Computed values

SrAl2Si2 in P-3m1, #164
functional: GGA-PBEsol
calculated band gap: 0.00 eV

Pb2BiTaO6 in Pmm2, #25
functional: HSE06@PBE
calculated band gap: 2.31 eV

BiInSe3, sheet
functional: GGA-PBEsol
calculated band gap: 1.07 eV

ZrSiO4 in I41/amd, -4.5% uniaxial strain along [110]
functional: PBE0@PBE
calculated band gap: 7.45 eV
expt.: unstrained ZrSiO4 (I41/amd): band gap = 7.1 eV (estimate from synchrotron-excited luminescence spectra)